Simulation summary

La2BiO2 in I4/mmm
functional: r2SCAN+rVV10
magnetization M: 0.00 μB per atom

TiW2O6 in #14, no spin
functional: r²SCAN
atomic volume: 10.8 Å³/atom

Y3ThGe3 in #161
functional: r²SCAN
magnetization M: 0.00 μB per atom

In2Ti4O9 in #2
functional: r2SCAN+rVV10
modulus of rigidity (G): 33 GPa
Young's modulus E: 87 GPa

ScNi2P2 in #139
functional: r²SCAN
ΔEf: -1.01 eV per atom

Mo5Ge3(112) in #140
functional: r²SCAN
surface energy per unit area: 1.81 J m-2

CdZn2BeS4 in #31
functional: r²SCAN
modulus of rigidity (G): 35 GPa
Young's modulus E: 91 GPa

Ti5CN4 in #87
functional: r²SCAN
modulus of rigidity (G): 203 GPa
Young's modulus E: 494 GPa
lab value: Ti5CN4 (alloy, Fm-3m): Young's modulus = 451 GPa (298 K, sound velocity)

HfPt5Si(113) in #123
functional: r²SCAN
work function φ: 4.92 eV

La2Rh in #166
functional: r²SCAN
ΔEf: -0.60 eV per atom

Al2Hf3N6 in R-3m
functional: r2SCAN+rVV10
atomic volume: 11.2 Å³/atom

Cs2Hg3C22 in #10
functional: r²SCAN
incompressibility: 90 GPa

Nb13N16 in Pm-3n
functional: r²SCAN
density ρ: 7.31 g/cm^3
signed distance to the hull of all other phases (positive above): 57 meV per atom
cohesive energy per atom: 6.74 eV per atom
density of states at the Fermi energy: 0.24 per eV per atom

LiLaGeS3 in #62
functional: r2SCAN+rVV10
magnetization M: 0.00 μB per atom

lanthanum gadolinium oxide in #62, site: Gd
functional: r2SCAN+U, at the ground state's structure
estimated energy separation from the Ce³⁺ 5d state to the conduction band minimum: 0.60 eV

Nd2Ir in Pnnm
functional: r²SCAN
atomic volume: 28.5 Å³/atom

Li2TaNbO4 in #6
functional: r2SCAN+rVV10
atomic volume: 9.8 Å³/atom

BaLa2Rh in R3m, (0001) surface
functional: r²SCAN
r2SCAN-calculated adsorption energy E_ads for H2O: -0.65 eV
r2SCAN-calculated adsorption energy E_ads for NH3: -0.66 eV
r2SCAN adsorption energy difference (H2O minus NH3): 0.00 eV

NaLa2OsO6 in #14, neutral vacant O site, O-rich
functional: r²SCAN
defect formation enthalpy ΔHf: 4.89 eV

Mn5O4(10-1) in #8
functional: r²SCAN
surface energy per unit area: 0.84 J m-2

Sc9V6C14 in #12, compare: mixture
functional: RPBE against the same mixture relaxed again
RPBE energy relative to the mixture of competing phases: 7 meV per atom

Mg12TeS11 in P21/m
functional: r²SCAN
incompressibility: 75 GPa

Ti7V2Sn2C6N2 in P-3m1, (0001) surface
functional: r²SCAN
work function φ: 4.87 eV

As6S5 in #1
functional: DD-r2SCANH with spin-orbit coupling
difference between the lowest direct and fundamental band gaps (E_dir − Eg) in DD-r2SCANH: 0.09 eV

silicon dioxide in #12
functional: r²SCAN
ΔEf: -3.00 eV per atom
lab value: SiO2 (phase not stated): formation enthalpy = -910.9 kJ/mol (298 K)

SrFe7Sc15InS32 in #160
functional: r²SCAN
density ρ: 3.20 g/cm^3
signed distance to the hull of all other phases (positive above): 48 meV per atom
cohesive energy per atom: 5.11 eV per atom

SmY3Ti4O14 in #166
functional: r2SCANh
ΔEf: -3.67 eV per atom

CsLi2Sb in Pmmn
functional: r2SCAN+rVV10
density ρ: 3.56 g/cm^3
signed distance to the hull of all other phases (positive above): -25 meV per atom
cohesive energy per atom: 2.41 eV per atom

ScTi2Mo2Tc2(10-17) in #166
functional: r²SCAN
surface energy per unit area: 2.46 J m-2

Ba3Y2Zr2Si16N28 in #35
functional: r²SCAN
incompressibility: 195 GPa

sodium hexahydroxostannate(IV) in #148
functional: the RPA on parting layers (on PBEsol's orbitals, with r2SCAN+rVV10's spacing and relaxation)
exfoliation energy in the random phase approximation: 18.0 meV/Å^2

MnTiF8 in #12
functional: r2SCAN+rVV10
largest atom-resolved magnetic moment: 2.30 μB
magnetisation μ0M: 0.00 T
energy of the lowest non-ferromagnetic order relative to the ferromagnetic state: -2 meV per magnetic atom